Computed values

PET-OMAD-S (machine-learned potential) gives Mg2CrSO8 [Amm2] a volume of 11.6 Å³ per atom.
WC gives Mg2SrS3 [P-3m1] a volume of 20.6 Å³ per atom.
r²SCAN+SOC predicts that SrCaLa4In2N2 [I4/mmm] (under uniaxial strain of +3.6% in the [110] direction) has a volume of 27.4 Å³ per atom.
TM predicts that RuTiAl [I4mm] has a volume of 14.6 Å³ per atom.
r²SCAN gives Al8P4As3Sb [P3m1] a volume of 22.4 Å³ per atom.
WC predicts that ZrWSi [Ima2] has a volume of 16.4 Å³ per atom.
PBEsol+D3(BJ) gives C2ClNO [P-1] a volume of 16.8 Å³ per atom.
PET-OMat-S (machine-learned potential) predicts that InGaTe2 [Cm] has a volume of 32.9 Å³ per atom.
rev-vdW-DF2 gives ScInS3 [P2_1/m] a volume of 24.3 Å³ per atom.
PET-OMat-S (machine-learned potential) predicts that Mg2LaScMn4Al2 [C222] has a volume of 18.3 Å³ per atom.
GGA-PBEsol gives hexagonal hafnium diboride (under uniaxial strain of -1% in the [1-100] direction) a volume of 9.7 Å³ per atom. When unstrained HfB2 (P6/mmm) is measured, the volume is 9.90 Å³/atom (diffraction).
B1WC predicts that CsRbK2BeAs2 [R3m] has a volume of 36.9 Å³ per atom.
r²SCAN+SOC gives Zr3GeO8 [Pmmm] a volume of 12.1 Å³ per atom. Measurements on Zr3GeO8 (I-42m) find a volume of 10.91 Å³/atom (diffraction).
MS-PBEl predicts that LaSc2N [R-3m] has a volume of 21.0 Å³ per atom.
BEEF-vdW predicts that TiCoGe [P-62m] (+1.2% (0001) biaxial strain) has a volume of 14.0 Å³ per atom.
r²SCAN predicts that B4N2PAs [P3m1] has a volume of 9.2 Å³ per atom.
PET-OMAD-S (machine-learned potential) gives BaCuP [P63/mmc] a volume of 22.5 Å³ per atom.
CHGNet 0.3.0 (machine-learned potential) gives AuAg [Pmma] a volume of 18.0 Å³ per atom.
GGA-PBEsol gives HfV4Mo3 [P4/mmm] a volume of 14.7 Å³ per atom.
vdW-DF3-opt1 gives Sr2HfO4 [Pbam] (-1.5% (001) biaxial strain) a volume of 14.3 Å³ per atom.
r²SCAN+D3(BJ) predicts that HfSe2Br2 [P-1] has a volume of 27.6 Å³ per atom.
HISS gives Au2AgZn [P4/mmm] (4 GPa) a volume of 16.1 Å³ per atom.
HSE gives KNa2POS3 [Cm] (1.5 GPa) a volume of 21.1 Å³ per atom.
GGA-PBEsol predicts that NaInSnF6 [P312] (+1% (0001) biaxial strain) has a volume of 18.1 Å³ per atom.